DFT results

With PBEsol, we obtain for GaAlN2 [P3m1] an effective mass of electrons of 0.25 mₑ. Calculations on VBiAl2O6 [R3] with PBE yield a net spin moment of 0.20 μ_B/atom. With PBE, we obtain for Na2Bi2Se3S [Imm2] a ΔEf of -0.71 eV/atom. Calculations on HfV2O6 [C222] (NM calculation) with rSCAN (remark: doubtful: it includes the strain energy of another functional's geometry) yield a total energy referenced to the ferromagnetically initialised calculation of 264.0 meV per V atom. With CHGNet 0.3.0 (machine-learned potential), we obtain for full-Heusler MnPd2Ge (+3% biaxial strain parallel to (001)) a volume per atom of 15.1 Å³/atom. Calculations on kappa-AlCo3C [Pm-3m] (on the lattice of MgCo3C) with PBE yield a net spin moment of 0.00 μ_B/atom. With PBEsol, we obtain for PbSnO2S [P4/mmm] (pressurized to 3 GPa) a cell parameter a of 4.048 Å, a unit-cell parameter c of 4.985 Å, a ρ_calc of 7.927 g/cm³ and a mean NN distance of 2.285 Å. With PBE+U, we obtain for Mn4VO8 [C2/m] a largest on-site spin moment of 4.580 μ_B. Calculations on ordered Ta0.75Nb0.25C [C2/m] (uniaxial strain ∥ [001]: -0.5%) with r²SCAN yield a volume per atom of 11.1 Å³/atom. With PBE, we obtain for PtNi3 [Cmmm] a longest Pt bond length in the first coordination shell of 2.641 Å. Measurements on InGaO3 (β-Ga2O3 type, C2/m) find a band gap of 3.3 eV (approximate). Calculations on InGaO3 [Cm] with PBE0@PBE yield a calculated band gap of 3.76 eV. When Cu2O (Pn-3m) is measured, the electron mass is 0.98 m_e (cuprite, cyclotron resonance). Calculations on cuprite (Cu2O) with PBE yield an effective mass of electrons of 0.93 mₑ. Calculations on LiCdH2 [P4/mmm] (pressurized to 2.5 GPa) with r2SCAN+D3(BJ) yield a volume per atom of 10.9 Å³/atom. Calculations on Hf5NbC3N3 [P3m1] with PBE yield a ρ_calc of 12.33 g/cm³, a mean NN distance of 2.275 Å, a cell parameter a of 3.233 Å, a unit-cell parameter c of 15.82 Å and a ⟨dNN⟩ (Hf site, 6-fold coordination) of 2.289 Å. With rigid-ion Morse (force field), we obtain for Li8SnO6 [P6_3cm] a lowest zone-center optical phonon frequency (negative if imaginary) of 58.20 cm^-1. Calculations on Sn2GeSiO8 [P2/m] (-1% biaxial strain parallel to (001)) with MACE-MPA-0 (machine-learned potential) yield a total energy per atom referenced to zero strain of 2.113 meV per atom and a direction-averaged in-plane stress σip (positive for tension) of -3.176 GPa.